{"formula": "AlAsO4", "sg": "P2/c", "xc": "AM05", "hole effective mass (harmonic mean over directions) [m₀]": 1.808}
{"formula": "NaInS", "sg": "Cmcm", "xc": "PET-MAD-S 1.6 (machine-learned potential)", "atomic volume [Å3/atom]": 25.1}
{"formula": "tetragonal YSc2Rh3", "sg": "P4/mmm", "xc": "PET-OMAD-S (machine-learned potential)", "GH [GPa]": 43.31, "isotropic Young's modulus in the Voigt–Reuss–Hill (VRH) scheme [GPa]": 116.8, "elastic tensor component C11 [GPa]": 178.8, "elastic tensor component C12 [GPa]": 95.21, "elastic tensor component C13 [GPa]": 108.0, "elastic tensor component C33 [GPa]": 179.1}
{"formula": "orthorhombic V8NiPd", "sg": "Cmmm", "xc": "DFT-r2SCAN", "volumetric mass density [g/cc]": 7.230, "avg. NN distance rNN [Å]": 2.557, "unit-cell edge length a [Å]": 4.226, "unit-cell edge length b [Å]": 14.75, "c-axis length [Å]": 4.219, "mean bond length at the Pd site for 14-fold coordination [Å]": 2.766}
{"formula": "Hf2SnTiO8", "sg": "Cmm2", "xc": "DFT-r2SCAN", "remark": "doubtful: two programs disagree under PBEsol", "ε(0)": 38.5}
{"formula": "monoclinic InGaSSe2", "sg": "Cc", "xc": "DFT (LDA)", "atomic volume [Å3/atom]": 28.9}
{"formula": "monoclinic CaH4O2Br2", "sg": "C2/m", "xc": "DSH", "calculated bandgap energy [eV]": 8.44}
{"formula": "tetragonal TaPt3", "sg": "P4/mmm", "xc": "DFT-HSE06", "lowest zone-center optical phonon frequency (negative if imaginary) [cm^-1]": 78.36}
{"formula": "tetragonal SrPdAuSi2", "sg": "I-4m2", "case": "uniaxial strain ε = -2.4% along [110]", "xc": "rev-vdW-DF2", "average DOS within approximately ±0.2 eV of the Fermi level [states/eV per atom]": 0.454, "strain-induced change in total energy [meV/atom]": 2.906, "longitudinal stress in uniaxial tension (+) or compression (−) [GPa]": -2.120}
{"formula": "rhombohedral Zr3Nb3Ir2", "sg": "R32", "case": "fixed Ti3Nb3Ir2 cell", "xc": "DFT (LDA)", "average DOS within approximately ±0.2 eV of the Fermi level [states/eV per atom]": 0.741}
{"formula": "Al5PAs4", "sg": "I-4m2", "xc": "rev-vdW-DF2", "atomic volume [Å3/atom]": 23.0}
{"formula": "TaNbN2", "sg": "P-6", "xc": "DFT-PBEsol", "E_form [eV atom⁻¹]": -1.34}
{"formula": "cubic CoPd7", "sg": "Fm-3m", "xc": "DFT (LDA)", "remark": "doubtful", "total magnetic moment per atom [μB per atom]": 0.52}
{"formula": "YScC", "sg": "P2/m", "case": "+2.4% uniaxial strain along [010]", "xc": "DFT-HSE06", "atomic volume [Å3/atom]": 20.6}
{"formula": "cubic Cs2NaRhF6", "sg": "Fm-3m", "case": "biaxially strained by +1.5% in the (001) plane", "xc": "DFT-r2SCAN", "atomic volume [Å3/atom]": 16.9}
{"formula": "RhPt2Sn", "sg": "P4/mmm", "case": "+1.2% uniaxial strain along [110]", "xc": "PET-OMat-S (machine-learned potential)", "atomic volume [Å3/atom]": 16.3}
{"formula": "K6OPo2", "sg": "P-3m1", "xc": "PET-MAD-S 1.6 (machine-learned potential)", "B0 [GPa]": 17}
{"formula": "monoclinic CsRb3Cl8", "sg": "Cm", "xc": "DFT-PBEsol", "mean radius of the first coordination shell around the chlorine site [Å]": 2.454}
{"formula": "tetragonal AlZrZn2", "sg": "P4/mmm", "xc": "DFT-HSE06", "lowest zone-center optical phonon frequency (negative if imaginary) [cm^-1]": 124.3}
{"formula": "monoclinic KMgCuS2", "sg": "P2/c", "case": "at 3 gigapascals", "xc": "DFT-HSE06", "calculated minimum direct band gap [eV]": 3.298}
{"formula": "tetragonal BaZnSi2N4", "sg": "I-4", "xc": "PET-MAD-S 1.6 (machine-learned potential)", "remark": "without LO-TO splitting", "ω_max(Γ) [cm^-1]": 933}
{"formula": "orthorhombic RbNa2H3", "sg": "Immm", "xc": "DFT-PBEsol", "ε(0)": 9.3}
{"formula": "2H-MoTe2", "sg": "P63/mmc", "case": "+4.5% shear strain between [1-100] and [0001]", "expt.": "unstrained MoTe2 (2H hexagonal, P63/mmc): band gap = 0.83 eV", "xc": "DFT (LDA)", "calculated bandgap energy [eV]": 0.62}
{"formula": "tetragonal Ag2CuAl", "sg": "P4mm", "xc": "DFT (LDA)", "average DOS within approximately ±0.2 eV of the Fermi level [states/eV per atom]": 0.254, "mean Fermi velocity ⟨vF⟩ [10⁵ m/s]": 9.507}
{"formula": "orthorhombic Nb3CN2", "sg": "Amm2", "xc": "DFT (LDA)", "atomic volume [Å3/atom]": 11.4}
{"formula": "KScSe2", "sg": "P-3m1", "xc": "DFT-PBEsol", "atomic volume [Å3/atom]": 25.5}
{"formula": "tetragonal LaScCuSi2", "sg": "I-4m2", "xc": "DFT-r2SCAN", "average DOS within approximately ±0.2 eV of the Fermi level [states/eV per atom]": 0.495, "Drude ħω_p (rms average over x, y and z) [eV]": 2.822, "intraband plasma frequency ωp (E ∥ ab) [eV]": 2.278, "free-carrier plasma energy in the c direction [eV]": 3.676, "ρ0λ averaged over transport directions [10⁻¹⁶ Ω m²]": 22.42, "bulk resistivity × MFP, basal plane [10⁻¹⁶ Ω m²]": 32.12}
{"formula": "TiRh5", "sg": "Cmmm", "case": "at 5 GPa", "xc": "DFT-PBEsol", "atomic volume [Å3/atom]": 13.4}
{"formula": "trigonal RaMgPH", "sg": "P3m1", "case": "+1% biaxial (0001) strain at constant perpendicular cell length", "xc": "rVV10+SOC", "remark": "without LO-TO splitting", "ω_max(Γ) [cm^-1]": 1002}
{"formula": "cubic Nb2WMo", "sg": "Fm-3m", "xc": "DFT-PBEsol", "θD^el [K]": 362.8}
{"formula": "orthorhombic germania", "sg": "Ima2", "expt.": "GeO2 (P42/mnm): volume = 9.26 Å³/atom (diffraction)", "xc": "N12", "atomic volume [Å3/atom]": 19.9}
{"formula": "tetragonal AgHg2BTe4", "sg": "I-4", "xc": "r²SCANh", "calculated bandgap energy [eV]": 0.50}